Simulation summary

We ran DFT-HSE06 on Tl₅Nb₂S₄Cl₉ (Immm, #71) and found that its electronic permittivity is 4.59, its refractive index is 2.14, its birefringence is 0.117, its reflectance below the gap is 0.132 and its electronic polarisability is 66.6 Å³ per formula unit.

When Ca₂MgS₃ (Immm, #71) is calculated with DFT-HSE06, the electronic permittivity is 4.66, the refractive index is 2.16, the birefringence is 0.002, the reflectance below the gap is 0.134 and the electronic polarisability is 16.8 Å³ per formula unit.

We ran r²SCAN and HSE06 on BaAlRuO₆ (P312, #149) and found that its electronic permittivity is 4.52, its ionic permittivity is 9.96, its refractive index is 2.13, its birefringence is 0.232, its reflectance below the gap is 0.130 and its electronic polarisability is 16.2 Å³ per formula unit.

We ran DFT-HSE06 on LaPS (Pnma, #62) and found that its electronic permittivity is 8.67, its refractive index is 2.94, its birefringence is 0.212, its reflectance below the gap is 0.243 and its electronic polarisability is 12.0 Å³ per formula unit.

We ran r²SCAN+U and HSE06 on Fe₂SiO₄ (R3̄, #148) and found that its electronic permittivity is 3.86, its ionic permittivity is 6.20, its refractive index is 1.97, its birefringence is 0.025, its reflectance below the gap is 0.106 and its electronic polarisability is 8.18 Å³ per formula unit. Experimentally, Fe2SiO4 (Pnma) has an electronic permittivity of 3.5 (along b, 295 K, oscillator fit to polarized infrared reflectance). Experimentally, Fe2SiO4 (fayalite) has a refractive index of 1.8642 (at 589 nm, mineral). Experimentally, Fe2SiO4 (fayalite, Pnma) has a size of the birefringence of 0.052.

When α-HgI₂ is calculated with DFT-HSE06, the electronic permittivity is 5.14, the refractive index is 2.27, the birefringence is 0.095, the reflectance below the gap is 0.150 and the electronic polarisability is 16.7 Å³ per formula unit. Measurements on it find a refractive index of 2.7 (at 589 nm, higher of two listed values) and a size of the birefringence of 0.293 (tetragonal, at 589 nm).

We ran DFT-HSE06 on MgCdTe₂ (Cm, #8) and found that its electronic permittivity is 5.89, its refractive index is 2.43, its birefringence is 0.012, its reflectance below the gap is 0.173 and its electronic polarisability is 20.1 Å³ per formula unit.

We ran DFT-r2SCAN on scheelite LuVO₄ and found that its electronic permittivity is 4.84, its ionic permittivity is 11.1, its refractive index is 2.20, its birefringence is 0.115, its reflectance below the gap is 0.141 and its electronic polarisability is 9.10 Å³ per formula unit.

When YNb3S6 (P63/mcm) is calculated with DFT-HSE06, the electronic permittivity is 11.4, the refractive index is 3.38, the birefringence is 1.026, the reflectance below the gap is 0.295 and the electronic polarisability is 37.4 Å³ per formula unit.

We ran DFT-HSE06 on La₂SnO₅ (Pnma, #62) and found that its electronic permittivity is 3.90, its refractive index is 1.97, its birefringence is 0.025, its reflectance below the gap is 0.107 and its electronic polarisability is 14.5 Å³ per formula unit.

We ran DFT-HSE06 on KNaSe (Pnma) and found that its electronic permittivity is 3.62, its refractive index is 1.90, its birefringence is 0.007, its reflectance below the gap is 0.097 and its electronic polarisability is 9.15 Å³ per formula unit.

We ran DFT-HSE06 on FePt₃O₈ (P6₃mc, #186) and found that its electronic permittivity is 21.5, its refractive index is 4.64, its birefringence is 2.959, its reflectance below the gap is 0.417 and its electronic polarisability is 29.3 Å³ per formula unit.

When Zn2VN3 (Cmc21) is calculated with DFT-r2SCAN, the electronic permittivity is 8.07, the ionic permittivity is 8.16, the refractive index is 2.84, the birefringence is 0.135, the reflectance below the gap is 0.230 and the electronic polarisability is 11.5 Å³ per formula unit.

We ran DFT-r2SCAN on CaGa₂S₄ (Cccm, #66) and found that its electronic permittivity is 5.17, its ionic permittivity is 5.47, its refractive index is 2.27, its birefringence is 0.251, its reflectance below the gap is 0.151 and its electronic polarisability is 21.5 Å³ per formula unit.

We ran DFT-HSE06 on KNaGeF6 (Pnma) and found that its electronic permittivity is 1.86, its refractive index is 1.36, its birefringence is 0.009, its reflectance below the gap is 0.024 and its electronic polarisability is 6.80 Å³ per formula unit.

When BaSr3Bi2O (I4mm) is calculated with r²SCAN and r²SCAN+rVV10, the electronic permittivity is 8.24, the ionic permittivity is 9.43, the refractive index is 2.87, the birefringence is 0.131, the reflectance below the gap is 0.234 and the electronic polarisability is 38.5 Å³ per formula unit.

When USb₂O₆ (C2/m, #12) is calculated with DFT-HSE06, the electronic permittivity is 4.73, the refractive index is 2.18, the birefringence is 0.177, the reflectance below the gap is 0.137 and the electronic polarisability is 17.5 Å³ per formula unit.

When Ba₄AgF₁₀ (R3̄m, #166) is calculated with PBEsol+U, the electronic permittivity is 3.09, the ionic permittivity is 10.2, the refractive index is 1.76, the birefringence is 0.172, the reflectance below the gap is 0.075 and the electronic polarisability is 26.5 Å³ per formula unit.

When Cs₄Mg₃F₁₀ (Cmce, #64) is calculated with DFT-r2SCAN, the electronic permittivity is 2.19, the ionic permittivity is 5.24, the refractive index is 1.48, the birefringence is 0.010, the reflectance below the gap is 0.037 and the electronic polarisability is 20.6 Å³ per formula unit.

We ran r²SCAN and r²SCAN+rVV10 on K2NiF4-type Cs₂CdCl₄ (I4/mmm, #139) and found that its electronic permittivity is 2.78, its ionic permittivity is 4.02, its refractive index is 1.67, its birefringence is 0.020, its reflectance below the gap is 0.063 and its electronic polarisability is 20.5 Å³ per formula unit.

When Zr₂N₂S (P6₃/mmc, #194) is calculated with DFT-HSE06, the electronic permittivity is 7.97, the refractive index is 2.82, the birefringence is 0.007, the reflectance below the gap is 0.227 and the electronic polarisability is 12.2 Å³ per formula unit.

When Sr₂CaPN (P4/mmm, #123) is calculated with DFT-r2SCAN (remark: has imaginary modes), the electronic permittivity is 7.53, the refractive index is 2.74, the birefringence is 0.175, the reflectance below the gap is 0.217, the electronic polarisability is 19.7 Å³ per formula unit and the highest polar longitudinal frequency is 442 cm-1.

When Sb₂Te₅ (C2/m, #12) is calculated with r²SCAN and r²SCAN+rVV10, the electronic permittivity is 16.2, the ionic permittivity is 25.6, the refractive index is 4.03, the birefringence is 1.630, the reflectance below the gap is 0.363 and the electronic polarisability is 54.7 Å³ per formula unit.

We ran DFT-HSE06 on Sr₂CaMgSe₄ (P2/m, #10) and found that its electronic permittivity is 5.09, its refractive index is 2.26, its birefringence is 0.008, its reflectance below the gap is 0.149 and its electronic polarisability is 29.3 Å³ per formula unit.

We ran r²SCAN and r²SCAN+rVV10 on Rb₂PtTe₂ (Immm, #71) and found that its electronic permittivity is 6.17, its ionic permittivity is 2.72, its refractive index is 2.48, its birefringence is 1.060, its reflectance below the gap is 0.181 and its electronic polarisability is 25.9 Å³ per formula unit.

We ran DFT-HSE06 on CCTO (CaCu₃Ti₄O₁₂) and found that its electronic permittivity is 5.83, its refractive index is 2.41, its birefringence is 0.000, its reflectance below the gap is 0.171 and its electronic polarisability is 29.7 Å³ per formula unit. Experimentally, it has an electronic permittivity of 6.5 (perovskite-derived cubic, single crystal, infrared reflectivity fit). Experimentally, CaCu3Ti4O12 (Im-3) has a refractive index of 2.85 (film, at 532 nm).

We ran DFT-r2SCAN on BeS (R3m, #160) and found that its electronic permittivity is 4.94, its ionic permittivity is 2.11, its refractive index is 2.22, its birefringence is 0.003, its reflectance below the gap is 0.144 and its electronic polarisability is 3.91 Å³ per formula unit.

We ran DFT-r2SCAN on Tb(HCO₂)₃ (R3m, #160) and found that its electronic permittivity is 2.97, its ionic permittivity is 4.13, its refractive index is 1.72, its birefringence is 0.014, its reflectance below the gap is 0.070 and its electronic polarisability is 11.7 Å³ per formula unit.

We ran DFT-r2SCAN on pyrochlore Tb₂Sn₂O₇ and found that its electronic permittivity is 4.05, its ionic permittivity is 14.1, its refractive index is 2.01, its birefringence is 0.000, its reflectance below the gap is 0.113 and its electronic polarisability is 17.0 Å³ per formula unit.

We ran DFT-HSE06 on Li₂SnTeO₆ (Pnn2, #34) and found that its electronic permittivity is 3.41, its refractive index is 1.85, its birefringence is 0.122, its reflectance below the gap is 0.088 and its electronic polarisability is 11.6 Å³ per formula unit.

When Ba₂CaSe₃ (P3̄m1, #164) is calculated with r²SCAN and r²SCAN+rVV10, the electronic permittivity is 4.98, the ionic permittivity is 6.85, the refractive index is 2.23, the birefringence is 0.015, the reflectance below the gap is 0.145 and the electronic polarisability is 26.5 Å³ per formula unit.

When K₂Ge(IO₃)₆ (R3̄, #148) is calculated with DFT-r2SCAN, the electronic permittivity is 3.93, the ionic permittivity is 8.57, the refractive index is 1.98, the birefringence is 0.006, the reflectance below the gap is 0.108 and the electronic polarisability is 48.4 Å³ per formula unit.